* K2TlVSe4 (I-42m), (001) surface, 15.3 Å film: PBEsol calculated VBM–CBM gap 0.97 eV
* ordered Mg0.2Cd0.8Te (R3m, no. 160), (11-20) facet, 4.6 Å thick film: HISS calculated VBM–CBM gap 3.18 eV
* SrCaSb2O2Se3 (Cm, no. 8): OFR2 calculated VBM–CBM gap 0.55 eV
* B1 barium oxide: r²SCAN+rVV10 calculated VBM–CBM gap 2.30 eV [experiment: band gap 3.98 eV (NaCl structure, 2 K, direct, at X)]
* TaMn (Pm-3m, no. 221), (1 1 0) facet, 10.7 Å thick film: HSE06 calculated VBM–CBM gap 0.00 eV
* Ti8Ir2Ga (C2/m, no. 12): HSE06 calculated VBM–CBM gap 0.00 eV
* ordered Al0.5Ga0.5P0.5As0.5 (I-4m2, no. 119): HSE06 calculated VBM–CBM gap 0.00 eV
* eta-AuSn4 (Ccce), (100) surface, 13.1 Å film: r2SCAN calculated VBM–CBM gap 0.00 eV
* FeCo2Ni (P4mm, no. 99), (1 1 0) facet, 3.5 Å thick film: HSE06 calculated VBM–CBM gap 0.00 eV
* K2HgTe2 (C2/m, no. 12), (0 1 0) facet, 10.6 Å thick film: HSE06 calculated VBM–CBM gap 2.53 eV
* HfTi2MoN4 (P-3m1, no. 164), (11-20) facet, 7.3 Å thick film: HISS calculated VBM–CBM gap 0.00 eV
* IrGa2O6 (Pnnm, no. 58), (0 1 0) facet, 10.3 Å thick film: HSE06 calculated VBM–CBM gap 0.00 eV
* SmSF (P4/nmm, no. 129), (1 0 0) facet, 3.9 Å thick film: HSE06 (remark: doubtful) calculated VBM–CBM gap 2.39 eV [experiment: bulk SmSF (P4/nmm): band gap 2.53 eV (optical absorption edge)]
* Ag2AuNTe4 (P-421m): r²SCAN+SOC calculated VBM–CBM gap 0.00 eV
* Li2BaSiSTeSe2 (Cm, no. 8): LDA calculated VBM–CBM gap 1.37 eV
* GeO2 (C2/m), (001) surface, 6.0 Å film: HISS calculated VBM–CBM gap 5.73 eV [experiment: bulk GeO2 (rutile, P42/mnm): band gap 4.6 eV (single crystal, spectroscopic ellipsometry)]